First-principles data

hybrid DFT (HSE06) run on BaGa2As2 (P21/c) finished: volume = 26.0 Å³ per atom [measured: volume 25.62 Å³/atom (200 K, diffraction)]